At the optB88-vdW level, Pt₃IrGeSi₃ (Pm, monoclinic) shows an atomic volume of 15.8 Å³/atom.
At the PET-OMat-S (machine-learned potential) level, Hg₄Ni (Im3̄m, cubic) (3 GPa) shows an atomic volume of 22.5 Å³/atom.
According to PET-OMAD-S (machine-learned potential), Ti₄Zr₃N₇ (C2/m, monoclinic) (uniaxial strain ∥ [001]: -1.6%) has an atomic volume of 10.3 Å³/atom.
At the optB88-vdW level, monoclinic niobium ditelluride (+0.8% equibiaxial strain in (001)) shows an atomic volume of 28.4 Å³/atom. Measurements on unstrained NbTe2 (C2/m) find a volume of 26.20 Å³/atom (diffraction).